Simulation summary

Task: estimate the PBEsol result for TiMo3 (Immm).
Answer: N(E) within ~0.4 eV of EF 0.685 states/eV per atom

Q: What does r²SCAN+SOC give for TaVCu₆Zn₄ (I4/mmm) (at p = 20 GPa)?
A: The N(E) within ~0.4 eV of EF is 0.428 states/eV per atom.

Task: estimate the LDA result for MnPt (Pmma).
Answer: N(E) within ~0.4 eV of EF 0.673 states/eV per atom and maximum site-projected spin moment 3.396 Bohr magnetons
As measured, MnPt (P4/mmm) has an ordered moment of 4.3 μB (powder, for Mn, 295 K, neutron diffraction).

Task: estimate the LDA result for L12 Cu₃Al (Pm3̄m).
Answer: N(E) within ~0.4 eV of EF 0.304 states/eV per atom

Q: What does r2SCAN give for PtCu₄ (I4/m)?
A: The N(E) within ~0.4 eV of EF is 0.342 states/eV per atom.

Task: estimate the SCAN+rVV10 result for NiPd₃O₄ (Fmmm).
Answer: N(E) within ~0.4 eV of EF 0.275 states/eV per atom

Task: estimate the r²SCAN+rVV10 result for ZrNi₄Ga (F4̄3m).
Answer: N(E) within ~0.4 eV of EF 0.773 states/eV per atom

Task: estimate the r²SCAN+rVV10 result for Cr₃WSb₈ (P422) ((110) in-plane biaxial strain of -2.4%).
Answer: N(E) within ~0.4 eV of EF 0.502 states/eV per atom, spin polarization around the Fermi energy 23.01 %, maximum site-projected spin moment 3.667 Bohr magnetons, strain energy 12.56 meV atom⁻¹ and direction-averaged in-plane stress σip (positive for tension) -4.037 GPa